DFT results

WSi3O8 [C2] (+2% uniaxial strain along [001], other dimensions held) was studied in GGA-PBEsol, where its average nearest-neighbor distance equals 1.645 Å, its shortest center-to-vertex distance in the W coordination polyhedron equals 1.873 Å and its longest W–neighbour distance in the first coordination sphere equals 1.875 Å.
lithium niobate-type FeTiO$_3$ (+1% equibiaxial strain in (0001)) was studied in GGA-PBE, where its highest spin magnetic moment among all atomic sites equals 3.454 Bohr magnetons, its E$_{strained}$ − E$_{unstrained}$ equals 1.545 meV/atom and its average in-plane stress (tensile positive) equals 2.743 GPa. In experiments on unstrained FeTiO3 (ilmenite, R-3), the ordered moment is 4 μB (for Fe).
Within PET-OMAD-S+D3(BJ) (machine-learned potential), vacancy-ordered double perovskite cesium hexaiodostannate (-1% strain applied along the [001] axis) is found to have an atomic volume of 39 Å³ per atom. In experiments on unstrained Cs2SnI6 (Fm-3m), the volume is 43.67 Å³/atom (293 K, diffraction).
orthorhombic tin carbide [Imm2, no. 44] was studied in r2SCAN+rVV10, where its average DOS within approximately ±0.2 eV of the Fermi level equals 0.249 states/eV per atom.
Within PBE+U, trigonal NiScLiF$_6$ [P321, no. 150] is found to have a formation energy of -3.4 eV per atom.
Within MACE-MPA-0 (machine-learned potential), monoclinic NiFe$_2$ [C2/m, no. 12] (remark: without LO-TO splitting) is found to have a maximum zone-center phonon frequency (no LO-TO splitting) of 231 cm⁻¹.
tetragonal ZnMgSi$_2$As$_4$ [I$\bar{4}$, no. 82] (-3.6% strain applied along the [110] axis) was studied in MACE-MPA-0 (machine-learned potential), where its E$_{strained}$ − E$_{unstrained}$ equals 7.035 meV/atom and its uniaxial stress (tension positive) equals -2.715 GPa.
A freestanding sheet of PtZrS$_2$Se$_2$ (constrained to the ZrSnS$_2$Se$_2$ lattice) was studied in LDA, where its calculated band gap E$_g$ equals 0.6 eV.
A freestanding sheet of Pt$_3$SeS$_5$ was studied in RPBE (remark: doubtful), where its E$_{vac}$ − E$_{CBM}$ equals 4.3 eV.
Ga2NP [P3m1] (+1.5% biaxial strain in the (0001) plane) was studied in WC (remark: doubtful: it includes the strain energy of another functional's geometry), where its E$_{strained}$ − E$_{unstrained}$ equals 9.206 meV/atom.
monoclinic CuAu$_2$Co [C2/m, no. 12] was studied in RPBE, where its average DOS within approximately ±0.2 eV of the Fermi level equals 0.955 states/eV per atom, its ⟨v$_F$⟩ equals 2.754 10⁵ m/s, its degree of spin polarisation around E$_F$ equals -71.38 %, its G$_{Hill}$ equals 34.32 GPa, its Young's modulus (Voigt–Reuss–Hill average) equals 95.27 GPa and its highest spin magnetic moment among all atomic sites equals 1.861 Bohr magnetons.
face-centered cubic gold was studied in EAM (force field), where its atomic volume equals 17 Å³ per atom. Measurements on it find a volume of 16.88 Å³/atom (293 K, diffraction).
PbAsO3 [Fm-3m] (at 8 GPa) was studied in GGA-PBEsol, where its a equals 7.794 Å, its crystal density equals 9.262 g cm⁻³, its average nearest-neighbor distance equals 2.054 Å, its shortest center-to-vertex distance in the Pb coordination polyhedron equals 2.757 Å, its longest Pb–neighbour distance in the first coordination sphere equals 2.757 Å and its ΔV/V$_0$ equals -4.336 %.
trigonal Cd$_6$S$_3$Se$_2$Te [P31m, no. 157] (-3% strain applied along the [1$\bar{1}$00] axis) was studied in GGA-PBE, where its average lateral strain equals 0.997 %.
HfSiN2O [Cc] was studied in SevenNet-0+D3(BJ) (machine-learned potential), where its atomic volume equals 15 Å³ per atom.
SnHfO4 [F-43m] was studied in r2SCAN+D3(BJ)-ATM, where its calculated band gap E$_g$ equals 4.5 eV.